Simulation summary

α-Zr in P63/mmc by DFT (PBEsol) → ρ(300 K) 50.0 μΩ·cm; vs lab value: resistivity = 40 μΩ cm (α hcp)
fluorite-type lutetium dihydride by DFT (PBEsol) → ρ(300 K) 11.8 μΩ·cm; vs lab value: resistivity = 9.3 μΩ cm (cubic fluorite, 295 K, four-probe resistivity)
CsCl-type ZnY, -1% equibiaxial strain in (001) by r2SCAN meta-GGA → ρ(300 K) 41.9 μΩ·cm; vs lab value: unstrained ZnY (β' (ordered beta-brass type), Pm-3m): resistivity = 30 μΩ cm (single crystal, 298 K, approximate value)
tetragonal NiRuHfSi<sub>2</sub> in No. 119 by DFT (PBEsol) → ρ(300 K) 20.0 μΩ·cm
cubic ZnBa in No. 221 by DFT (PBEsol) → ρ(300 K) 24.2 μΩ·cm
trigonal NbTa<sub>2</sub>CN<sub>2</sub> in No. 156 by DFT (PBEsol) → ρ(300 K) 18.9 μΩ·cm
rock-salt scandium monosulfide in No. 225 by DFT (PBEsol) (remark: doubtful) → ρ(300 K) 27.8 μΩ·cm; vs lab value: resistivity = 20 μΩ cm (300 K)
rhombohedral Ga<sub>2</sub>Li<sub>3</sub> in No. 166 by r2SCAN meta-GGA → ρ(300 K) 12.4 μΩ·cm
hexagonal magnesium diboride by DFT (PBEsol) (remark: doubtful) → ρ(300 K) 5.8 μΩ·cm; vs lab value: resistivity = 9.6 μΩ cm (polycrystal, 300 K)
hexagonal lutetium (Lu) in No. 194 by r2SCAN meta-GGA → ρ(300 K) 51.5 μΩ·cm; vs lab value: resistivity = 58.2 μΩ cm (polycrystal, 295 K, handbook value)
TaMo3 in P4/mmm by r2SCAN meta-GGA → ρ(300 K) 4.5 μΩ·cm
ScRu in Pm-3m, on the lattice of TiRu by DFT (PBEsol) → ρ(300 K) 5.1 μΩ·cm